Calculated properties

Compound & Space group & Case & lab value & Method & Remark & Result \\
\hline
Mg3ZnSe4 & Amm2 & +2% biaxial strain in the (010) plane, other dimensions held & - & HSE & - & theoretical direct band gap 2.965 eV \\
ZnCuAgSiTe2Se2 & P1 & - & - & LDA & - & directionally averaged hole effective mass (harmonic mean) 0.219 m_e; formation energy referenced to the I-4 phases of AgCuZnSiSe4 and AgCuZnSiTe4 11.21 meV per atom \\
Cd2BeTe3 & P3m1 & - & - & GGA-PBEsol & without LO-TO splitting & highest optical phonon frequency at Γ 471 cm^-1 \\
Heusler Co2TiGe & - & at the lattice parameters of TiCo2Si & - & r²SCAN & - & lowest zone-centre optic mode frequency (negative when imaginary) 241.5 cm^-1 \\
GeSi10C & P3m1 & biaxially strained by +1.5% in the (11-20) plane & - & GFN1-xTB (tight binding) & without LO-TO splitting & highest optical phonon frequency at Γ 634 cm^-1 \\
Nb2PtAu & Cmmm & - & - & HISS & - & density of states N(E) averaged over approximately E_F ± 0.2 eV 0.419 states/eV per atom; average electron speed at the Fermi level 6.308 10⁵ m/s \\
ZnCu2GeS2Te2 & Fmm2 & at 4 GPa & - & rev-vdW-DF2 & - & V/N 22.2 A^3/atom \\
SnCaBa2Te4 & P2/m & at the lattice parameters of Sr2CaSnTe4 & - & HSE & - & theoretical direct band gap 2.179 eV \\
PdY & Cmcm & - & PdY (phase not stated): formation enthalpy -190 kJ/mol, or -0.984 eV/atom (298 K, high temperature calorimetry) & r²SCAN & - & heat of formation -0.95 eV atom⁻¹ \\
AgYSSe & Cmm2 & uniaxial [010] strain of +1.5% & - & r2SCAN+D3(BJ)-ATM & without LO-TO splitting & highest optical phonon frequency at Γ 306 cm^-1 \\
Al4GaPSb4 & R3m & (0001)-plane biaxial strain: +3%, cell clamped out of plane & - & WC & doubtful: the gap is so narrow that the bands may be crossed or inverted & theoretical direct band gap 0.074 eV \\
Zn2La3Si & Cmmm & - & - & GGA-PBEsol & - & intrinsic resistivity at 300 K 104.9 μΩ-cm \\
Y4Sb3As & Pm-3m & - & - & GGA-PBEsol & - & bulk modulus B 69 GPa \\
Mg2Si & P4/nmm & - & Mg2Si (cubic, Fm-3m): formation enthalpy -63.59 kJ/mol & LDA & - & heat of formation -0.09 eV atom⁻¹ \\
Sr4AsP & Cmcm & - & - & PET-OMAD-S (machine-learned potential) & - & bulk modulus B 32 GPa \\
Sr3PbSe4 & P4/mmm & - & - & r2SCAN+rVV10 & - & V/N 30.1 A^3/atom \\
GaAlIn2S4 & I-42m & - & - & GGA-PBEsol & - & V/N 22.2 A^3/atom \\
Ni2In-type CoMnGe & - & biaxially strained by +1.6% in the (10-10) plane & - & PBEsol+DMFT & - & maximum long-time d-shell magnetic moment in the paramagnetic phase 3.218 μ_B; max. instantaneous d moment 3.440 μ_B \\
AlWMoTi3 & I4/mmm & - & - & r²SCAN & without LO-TO splitting & highest optical phonon frequency at Γ 336 cm^-1 \\
CdMgS2 & P-4m2 & - & - & r2SCANh & - & theoretical energy band gap 3.23 eV \\
Al2MoW3C2 & P3m1 & - & - & r²SCAN & - & V/N 13.2 A^3/atom \\
VSi2C3 & P3m1 & - & - & GGA-PBEsol & - & net spin moment 0.05 Bohr magnetons per atom \\
ZrSeTe & P-3m1 & - & - & r2SCAN+rVV10 & - & lowest zone-centre optic mode frequency (negative when imaginary) 23.69 cm^-1 \\
SnPdScMg & F-43m & - & - & r2SCAN+rVV10 & - & heat of formation -0.63 eV atom⁻¹ \\
zircon (ZrSiO4) & - & biaxially strained by +1% in the (110) plane & unstrained ZrSiO4 (zircon, tetragonal, I41/amd): highest zone-centre phonon 1008 cm⁻¹ (Raman spectroscopy) & GGA-PBEsol & without LO-TO splitting & highest optical phonon frequency at Γ 985 cm^-1 \\
LaBa3O4 & I4/mmm & - & - & GGA-PBEsol & without LO-TO splitting & highest optical phonon frequency at Γ 326 cm^-1 \\
Ga5PdSc & P4/mmm & - & - & HSE & without LO-TO splitting & highest optical phonon frequency at Γ 245 cm^-1 \\
V2Ba2Se2OF2 & I4/mmm & uniaxial [100] strain of +1.5% & - & r²SCAN & not the ground state & density 5.571 g/cm3 \\
Ca4SbTe2Cl & I4/mmm & - & - & AK13 & - & theoretical direct band gap 2.263 eV \\
InIr2Mg & Fm-3m & - & - & TM & - & density of states N(E) averaged over approximately E_F ± 0.2 eV 0.286 states/eV per atom; average electron speed at the Fermi level 8.987 10⁵ m/s \\
Ga3PAsSb & C222 & - & - & mBJ & - & theoretical direct band gap 1.115 eV \\
In2Mg6Ba & P4/mmm & - & - & GGA-PBEsol & - & density 3.612 g/cm3; ⟨d_NN⟩ 3.048 Å; average distance from the Ba site to its 16 nearest neighbors 3.790 Å \\